Calculated properties

At the PET-OMAD-S (machine-learned potential) level, Ag₂Bi [P6/mmm] shows a formation energy of 0.1 eV/atom.

At the r2SCAN+rVV10 level, ordered PbS₀.₅Se₀.₂₅Te₀.₂₅ [Pm] shows a mean electron effective mass of 0.46 m_e.

According to SevenNet-0 (machine-learned potential), HfTi₃NbN₅ [R3m] (+0.5% biaxial strain in the (0001) plane) has a volume of 10 Å³/atom.

According to LDA, TaWS₄ [P6̄m2] has a volume of 18 Å³/atom.

At the revPBE level, CHf₂O₆ [C2] shows a volume of 14 Å³/atom.

According to r²SCAN, MgZn3O4 [Pmm2] (+1.6% uniaxial strain along [100], other dimensions held) has a calculated band gap of 1.7 eV. As measured, Mg0.25Zn0.75O (alloy, wurtzite, P63mc) has a band gap of 3.8 eV (film, 300 K, optical absorption).

According to GW (G₀W₀@PBE), Sn2GeSiO8 [Cmmm] (-2.4% uniaxial strain along [001]) has a calculated band gap of 3.4 eV.

At the LDA level, VSnS₄ [Cmmm] (at 1.5 GPa) shows a net magnetic moment of 0.2 μB/atom.